compound	space group	system	experimental value	theory	mean atomic volume [Å³/atom]
antiperovskite Ba3OSn	#221	(001) biaxial strain, ε = -3%	unstrained Ba3OSn (Pm-3m): volume 32.34 Å³/atom (diffraction)	DFT-PBEsol	30